{"formula": "Hg6SeTe5", "sg": "P2", "case": "neutral Te-on-Hg antisite (site 2 of 4), 24-atom cell", "xc": "LAK", "computed maximum gap around the Fermi energy [eV]": 0.270, "computed E_LUMO − E_HOMO [eV]": 0.000}
{"formula": "TaNb2MoCo12", "sg": "I4mm", "case": "neutral Mo-on-Nb antisite (site 1 of 2), 32-atom cell", "xc": "r2SCAN+rVV10", "N(E) within ~0.4 eV of E_F [states/eV per atom]": 0.790}
{"formula": "W2Mo7Pt3", "sg": "Pm", "case": "Hf-for-Mo substitution (site 3 of 4), 1 in 14", "xc": "DFT-HSE06", "ΔE_sub [eV]": -0.55}
{"formula": "Ca5InGa2", "sg": "I4/mcm", "case": "Zn-for-Ga substitution, 25% Zn", "xc": "DFT-r2SCAN", "N(E) within ~0.4 eV of E_F [states/eV per atom]": 0.754}
{"formula": "Fe3Co2Ni2", "sg": "R3m", "case": "(11-20)-oriented surface, 4.9 Å film", "xc": "DFT-r2SCAN", "N(E) within ~0.2 eV of E_F [states/eV per atom]": 0.735, "spin polarization near the Fermi level [%]": -60.26, "highest spin moment of any atom [μ_B]": 3.220}
{"formula": "Ba9In4", "sg": "P-1", "case": "neutral Ba vacancy (3-fold site), 26-atom cell", "xc": "DFT-r2SCAN", "average displacement of first-nearest-neighbor atoms away from the defect site [Å]": 0.222, "largest atomic shift in the host crystal [Å]": 0.887}
{"formula": "Hf4NbC5", "sg": "I4/m", "xc": "PET-OMat-S (machine-learned potential)", "elastic stiffness coefficient c44 [GPa]": 160.1, "Poisson's ratio (Hill)": 0.205, "isotropic aggregate V_P [km/s]": 6.394, "polycrystalline transverse sound velocity [km/s]": 3.893, "Debye temperature Θ_D from the average sound velocity [K]": 555.0}
{"formula": "Al2Fe25", "sg": "I4/mmm", "case": "middle pair", "xc": "DFT-PBEsol", "remark": "doubtful", "N(E) within ~0.4 eV of E_F [states/eV per atom]": 1.339, "spin polarization near the Fermi level [%]": 1.50, "total spin moment per cell [μ_B]": 6.521, "highest spin moment of any atom [μ_B]": 1.525}
{"formula": "ScCu2Zn10", "sg": "P-1", "case": "neutral C interstitial, 26-atom cell", "xc": "DFT-HSE06", "N(E) within ~0.4 eV of E_F [states/eV per atom]": 0.245}
{"formula": "Nb2WMo3", "sg": "Cmmm", "case": "neutral W vacancy, 36-atom cell", "xc": "DFT-r2SCAN", "N(E) within ~0.4 eV of E_F [states/eV per atom]": 0.632}
{"formula": "NaAgC2", "sg": "P4/mmm", "case": "(110) surface, 7.9 Å film", "xc": "DFT-HSE06", "computed E_g [eV]": 2.96}
{"formula": "W2Rh9Zn", "sg": "P4/mmm", "xc": "DFT-r2SCAN", "lattice parameter along the a axis [Å]": 3.827, "c lattice constant [Å]": 11.45}
{"formula": "eulytite-type Bi4Ge3O12", "xc": "DFT-HSE06", "formation energy from the elements [eV atom⁻¹]": -1.47}
{"formula": "CeCu2In", "sg": "Fm-3m", "xc": "DFT-r2SCAN", "remark": "doubtful: the run may have ended in a false, metastable or unconverged electronic or spin state", "highest spin moment of any atom [μ_B]": 0.003, "lab value": "ordered moment = 0.4 μB (single crystal, for Ce, neutron scattering)"}
{"formula": "Li2CoGeS4", "sg": "Pc", "case": "Al-for-Co substitution, 1 in 4", "xc": "PBE0-1/3", "remark": "doubtful", "computed maximum gap around the Fermi energy [eV]": 2.716}
{"formula": "Y6Te3Se2", "sg": "C2/m", "case": "neutral Se vacancy, 33-atom cell, from the pure elements", "xc": "PET-OMat-S (machine-learned potential)", "ΔE_f [eV]": 4.19}
{"formula": "InGa3P3As", "sg": "R3m", "case": "(11-20) surface, 4.0 Å film", "xc": "DFT-PBEsol", "ionization energy [eV]": 5.48}
{"formula": "L12 TaIr3", "sg": "Pm-3m", "case": "(311)-oriented surface, 5.9 Å film", "xc": "DFT-HSE06", "work function [eV]": 4.57}
{"formula": "Sr2AsCl", "sg": "R-3m", "case": "(11-20)-oriented surface, 11.1 Å film", "xc": "PBEsol+D3(BJ)", "electron affinity (EA) [eV]": 2.78}
{"formula": "MgCd5Te6", "sg": "P-4m2", "case": "neutral Cd vacancy (site 2 of 3), 24-atom cell", "xc": "DFT (LDA)", "remark": "doubtful", "total spin moment per cell [μ_B]": 0.287, "highest spin moment of any atom [μ_B]": 0.068}
{"formula": "HfTe2", "sg": "P-3m1", "case": "under -2.4% of biaxial strain in the (0001) plane", "xc": "rev-vdW-DF2", "N(E) within ~0.4 eV of E_F [states/eV per atom]": 0.317}
{"formula": "Ta2Cr2O11", "sg": "R-3m", "case": "sheet, 1 layer", "xc": "rVV10", "ionization energy [eV]": 8.45}
{"formula": "Sr2ZnTe2F2", "sg": "P-4m2", "case": "Co-for-Zn substitution, 1 in 4", "xc": "DFT-r2SCAN", "lattice parameter along the a axis [Å]": 4.239, "c lattice constant [Å]": 9.308, "doped-site bond distance d_avg, averaged over the 4 nearest neighbours [Å]": 2.618, "volume change per atom [%]": -0.463}
{"formula": "LaCu2O4", "sg": "I41/a", "case": "neutral Cu vacancy, 28-atom cell", "xc": "BEEF-vdW", "N(E) within ~0.4 eV of E_F [states/eV per atom]": 0.276, "spin polarization near the Fermi level [%]": 12.76, "total spin moment per cell [μ_B]": 0.965, "highest spin moment of any atom [μ_B]": 0.322}
{"formula": "Hf2CuSi4", "sg": "Cmcm", "case": "(001)-oriented surface, 5.5 Å film", "xc": "HISS", "work function [eV]": 4.43}
{"formula": "Co6Ga4SnGe3", "sg": "C2", "xc": "DFT-PBEsol", "remark": "doubtful: it relaxed to a cell whose proportions differ from the given one's by over 8%", "cell volume per atom [Å3/atom]": 13.3}
{"formula": "Ni2AgIn2", "sg": "P3m1", "case": "(11-20)-oriented surface, 8.6 Å film", "xc": "HSEsol", "remark": "doubtful", "N(E) within ~0.2 eV of E_F [states/eV per atom]": 0.441}
{"formula": "La4NiPt3Sn2", "sg": "Cm", "xc": "vdW-DF-cx", "remark": "doubtful: it includes the strain energy of another functional's geometry", "La2Ni2Sn–La2Pt2Sn mixing energy (Cmmm endmembers as reference) [meV per atom]": -6.045}
{"formula": "La2Y4Sn3O2", "sg": "I4/mmm", "case": "(101) surface, 9.1 Å film", "xc": "HISS", "work function [eV]": 2.61}
{"formula": "Y3PtAu2In3", "sg": "P-62m", "case": "(10-10) surface, 13.3 Å film", "xc": "DFT-r2SCAN", "work function [eV]": 3.49}
{"formula": "Hf2Ni2Sn", "sg": "P42/mnm", "case": "(101)-oriented surface, 9.7 Å film", "xc": "DFT-PBEsol", "work function [eV]": 3.97}
{"formula": "La4Zn4Si3Ge", "sg": "Imm2", "xc": "DFT-r2SCAN", "density ρ [g/cm^3]": 5.944, "average distance from each atom to its closest neighbor [Å]": 2.709, "lattice parameter along the a axis [Å]": 4.215, "unit-cell edge length b [Å]": 17.68, "c lattice constant [Å]": 7.303, "mean separation ⟨d⟩ between silicon and its 3 closest neighbors [Å]": 2.426}